Computed values

1. BaLaAgS3 in Cmcm, -1.5% uniaxial strain along [001]: hybrid DFT (HSE06) calculated bandgap 2.7 eV
2. MgTlBiCl6 in P312, -1.2% biaxial strain in the (11-20) plane: hybrid DFT (HSE06) calculated bandgap 4.6 eV
3. YVOSe2 in C2/m, at 2.5 GPa: hybrid DFT (HSE06) (remark: doubtful) calculated bandgap 0.4 eV
4. Hg1 S3 Sn1 Te2 Zn3 in Cm: vdW-DF-cx calculated bandgap 0.8 eV
5. Al1 In1 Li2 S2 Se2 in C2: r2SCAN50 calculated bandgap 5.6 eV
6. Sr4GeTeI2 in P2/m, +1.5% uniaxial strain along [100]: DFT (PBEsol) calculated bandgap 0.0 eV
7. Ag1 Ga4 In1 S3 Se4 Te1 in Cm: GW (G0W0 from r2SCAN) calculated bandgap 1.6 eV
8. Al1 O3 Y1 in Imma: DFT (PBEsol) calculated bandgap 4.4 eV
9. K2 O5 S1 Se1 in P1: GW (G0W0 from HSE06) calculated bandgap 7.6 eV
10. Au1 La1 S2 in C2/m: QSGW calculated bandgap 3.2 eV
11. La1 Li1 Te2 in P3m1: hybrid DFT (HSE06) calculated bandgap 2.3 eV
12. Ba2 Cu3 Ga1 in Pmm2: DFT (PBEsol) calculated bandgap 0.0 eV
13. BPO4 in F-43m: HISS+SOC calculated bandgap 8.6 eV
14. Ga1 N7 Sc6 in I4/mmm, lattice fixed to that of Sc6InN7: hybrid DFT (HSE06) calculated bandgap 1.1 eV
15. Ga1 In4 P5 in R3m, lattice fixed to that of In4GaAs5: hybrid DFT (HSE06) calculated bandgap 0.7 eV; vs expt.: unstrained Ga0.2In0.8P (alloy, F-43m): band gap = 1.54 eV (single crystal, 300 K, direct, absorption)
16. Ag1 Cu1 V10 in C2/m: HSE12 calculated bandgap 0.0 eV
17. ZnMoN2 in P63/mmc: hybrid DFT (HSE06) calculated bandgap 0.9 eV
18. Al1 As2 Ga1 In2 Sb2 in Pm: B3LYP calculated bandgap 0.5 eV
19. Ga1 In1 N2 in R3m: DFT (LDA) calculated bandgap 0.2 eV; vs expt.: In0.5Ga0.5N (alloy, wurtzite, P63mc): band gap = 1.75 eV (film, 295 K, optical absorption)
20. ilmenite-type LiNbO3 in R-3, +1% biaxial strain in the (0001) plane: DD-RSH-CAM calculated bandgap 6.9 eV; vs expt.: unstrained LiNbO3 (trigonal, R3c): band gap = 4.0 eV
21. Lu2AgO2 in I4/mmm: hybrid DFT (HSE06) calculated bandgap 0.0 eV
22. Ag1 Sc3 Se8 Y2 in R3m: BEEF-vdW calculated bandgap 1.5 eV
23. KNa2ZnH5 in Immm, -0.5% biaxial strain in the (001) plane: hybrid DFT (HSE06) calculated bandgap 1.9 eV
24. Au4 Cu1 in I4/mmm: HSE12 calculated bandgap 0.0 eV
25. Sn6SiS2O6 in R3m: hybrid DFT (HSE06) calculated bandgap 2.3 eV
26. As1 C2 P1 Ti4 in P-6m2: AM05 calculated bandgap 0.0 eV
27. Cu2 S2 Se2 Ti1 Zn1 in Fmm2: hybrid DFT (HSE06) calculated bandgap 1.3 eV
28. CuGeAsTe in R3m: hybrid DFT (HSE06) calculated bandgap 0.0 eV
29. Ir1 Ni1 Rh1 Ta1 in Pmmm, lattice fixed to that of HfIrRhNi: HSEsol calculated bandgap 0.0 eV
30. Al4 Ir2 Ti1 in R-3m, lattice fixed to that of Ir2CuAl4: HSEsol calculated bandgap 0.0 eV
31. Mg3 Se2 Te3 Zn2 in R3m: DFT (PBEsol) calculated bandgap 0.9 eV
32. Al2SSe2 in Cm: HSEsol calculated bandgap 2.2 eV